DFT results

Calculations on fluorine in R$\bar{3}$m, No. 166 (at 8 GPa) with DFT (LDA) yield an electron effective mass of 1.13 electron masses. With DFT-PBEsol, we obtain for DyRuNi in Imma, No. 74 (-3.6% biaxial strain in the (100) plane) (remark: doubtful: the cells may be in different spin or electronic states, so their differences needn't come from the stated change) a magnetic moment of 1.63 μB per atom. Calculations on W3MoSe4Te4 in Cm with r2SCAN+D3(BJ) yield a shortest distance from Mo to its first shell of neighbours of 2.538 Å and a longest distance from Mo to its first shell of neighbours of 2.713 Å. With DFT-r2SCAN, we obtain for SiSn in I$\bar{4}$, No. 82 (+1.6% biaxial strain in the (001) plane) a hole mass (harmonic mean over directions) of 0.116 m_e, an energy relative to the unstrained cell of 4.710 meV/atom and a mean in-plane stress, positive in tension of 1.728 GPa. With HSE06+D3, we obtain for C$_4$OS$_5$ in Pc, No. 7 a computed band gap of 2.44 eV. With HSE06+D3(BJ), we obtain for VSn$_2$S$_4$Se$_2$ in Cm, No. 8 (spins ferromagnetic) a largest spin moment on one atom of 1.180 μB. Calculations on potassium molybdate in Fd$\bar{3}$m, No. 227 (on the lattice of Ag2MoO4) with DFT-HSE06 yield a computed smallest direct gap of 6.516 eV. With DFT-r2SCAN, we obtain for alpha-tantalum a density of 16.65 g/cm³, a mean distance to the nearest neighbour of 2.862 Å, a lattice constant a of 3.305 Å and a mean distance from the Ta site to its 8 nearest neighbours of 2.862 Å. In experiments on it, the density is 16.65 g/cm³ (initial density of shock-compression samples) and a = 3.298 Å (cI2). With AM05, we obtain for CoNi$_2$Al$_3$ in P$\bar{3}$m1, No. 164 a formation energy of -0.64 eV per atom. With DFT-PBEsol, we obtain for Ta2MoSi5C8 in R3m a formation energy of 0.07 eV per atom. Calculations on TiNb$_2$CoCu$_6$ in P4mm, No. 99 with PET-OMat-S (machine-learned potential) yield an elastic constant C44 of 79.62 GPa and a Poisson's ratio (Hill average) of 0.399. Calculations on BaCaCu2As2 in P-3m1 with PET-OMAD-S (machine-learned potential) yield a formation energy of -0.79 eV per atom. Calculations on PbSi5Ge6 in P3m1 with DFT-r2SCAN yield a density of states within about 0.4 eV of the Fermi level of 0.137 states/eV per atom. Calculations on CdAl$_2$Te$_4$ in P$\bar{4}$2m, No. 111 with r2SCAN+rVV10 (remark: doubtful: it includes the strain energy of another functional's geometry) yield a formation energy of -0.53 eV per atom. Calculations on Sc$_2$Ti$_2$ReAl$_3$ in I$\bar{4}$m2, No. 119 with DFT-HSE06 yield a volume of 16.8 Å³ per atom. With DFT-PBEsol, we obtain for VPt$_2$Al$_4$ in R$\bar{3}$m, No. 166 (remark: not the ground state) a transverse speed of sound in a polycrystal of 3.071 km/s and an elastic Debye temperature of 410.4 K. With DFT (LDA), we obtain for RuNiPtTi in F-43m (remark: doubtful: it includes the strain energy of another functional's geometry) a formation energy of -0.22 eV per atom. With optB88-vdW, we obtain for IrPdGe$_2$Si$_2$ in R$\bar{3}$m, No. 166 a computed band gap of 0.00 eV. Calculations on sodium octafluorotantalate in C2/c, No. 15 with GW (G₀W₀@PBE) yield a computed smallest direct gap of 9.251 eV. With r2SCAN0, we obtain for 2H-MoTe2 in P63/mmc (+2.25% shear strain between [1-100] and [0001]) a computed smallest direct gap of 2.211 eV. Experimentally, unstrained MoTe2 (P63/mmc) has a smallest direct gap of 1.06 eV (spectroscopic ellipsometry). With DFT-PBEsol, we obtain for Co$_3$Si in Pm$\bar{3}$m, No. 221 (no spin) a density of states within about 0.4 eV of the Fermi level of 1.543 states/eV per atom and an energy relative to the ferromagnetic start of 5.06 meV per Co atom. Calculations on SrTaSbO6 in P312 with DFT-PBEsol yield a computed band gap of 2.90 eV. Calculations on indium monosulfide in Pnnm, No. 58 (-3% uniaxial strain along [100]) with DFT-HSE06 yield a longest distance from In to its first shell of neighbours of 2.798 Å and a mean transverse strain of 0.493 %. Calculations on zinc telluride in Pnma, No. 62 (at 1 GPa) with DFT-r2SCAN yield a volume of 28.7 Å³ per atom. Experiment gives ZnTe (F-43m) at ambient pressure a volume of 28.22 Å³/atom (diffraction). With CAM-B3LYP, we obtain for KPH in P1, No. 1 (+3% uniaxial strain along [100]) a computed band gap of 5.58 eV. Calculations on PbAl2HfO6 in Amm2 with DFT-PBEsol yield a refractive index at 193 nm of 2.376, an extinction coefficient at 193 nm of 1.071 and a long-wavelength refractive index (mean over directions) of 2.207. With MACE-MPA-0 (machine-learned potential), we obtain for Ru9Pt in P-6m2 (+3.6% shear strain between [1-100] and [11-20]) an energy relative to the unstrained cell of 12.31 meV/atom and a shear stress of 7.753 GPa. Calculations on Ga$_5$AlSb$_3$As$_3$ in P3m1, No. 156 with DFT-r2SCAN yield a volume of 26.0 Å³ per atom. With DFT-PBEsol, we obtain for Cs$_4$In$_4$Po$_3$Te in Cm, No. 8 a formation energy of -0.57 eV per atom. Calculations on Cu$_2$PtNiAl$_4$ in Fmm2, No. 42 with r2SCAN+rVV10 yield a formation energy of -0.56 eV per atom. Calculations on C$_{26}$H$_{12}$Cl$_4$GaSe$_{14}$ in P2$_1$/m, No. 11 with r2SCAN+D3(BJ) yield a density of 2.875 g/cm³, a mean distance to the nearest neighbour of 1.446 Å, a lattice constant a of 7.250 Å, a lattice constant b of 34.86 Å, a lattice constant c of 7.901 Å and a β of the conventional cell of 108.3 °. With DFT-r2SCAN, we obtain for BaMgAg$_2$As$_2$O$_8$ in P$\bar{3}$, No. 147 a computed smallest direct gap of 2.760 eV.